CuNa2KO2 (space group I4mm)
functional: r²SCAN
remark: without LO-TO splitting
top zone-centre optical mode: 628 1/cm

Ta2O5 (space group C2/m)
functional: r²SCAN
remark: without LO-TO splitting
top zone-centre optical mode: 861 1/cm

LuAsO4 (space group Cmcm)
functional: r²SCAN
remark: without LO-TO splitting
top zone-centre optical mode: 928 1/cm
measured: LuAsO4 (I41/amd): highest zone-centre phonon = 905 cm⁻¹ (polarised Raman)

InBr (space group Cmcm)
functional: r²SCAN+rVV10
remark: without LO-TO splitting
top zone-centre optical mode: 102 1/cm

SnZrCs2Te4 (space group P2/c)
functional: r²SCAN+rVV10
remark: without LO-TO splitting
top zone-centre optical mode: 172 1/cm

HoNa3Cl6 (space group R3)
functional: r²SCAN
remark: without LO-TO splitting
top zone-centre optical mode: 269 1/cm

Re2WRb4O12 (space group C2)
functional: r²SCAN
remark: without LO-TO splitting
top zone-centre optical mode: 1004 1/cm

VAgK2Se4 (space group Fddd)
functional: r²SCAN+rVV10
remark: without LO-TO splitting
top zone-centre optical mode: 372 1/cm